PET-OMAD-S (machine-learned potential) gives orthorhombic TiPd martensite a volume of 15.0 Å³/atom. When TiPd (Pm-3m) is measured, the volume is 16.08 Å³/atom (diffraction). HSE06 predicts that a Tl substitutional on In (TlIn) in CrVO4-type indium phosphate (1 in 6) has a substitution energy of 2.81 eV.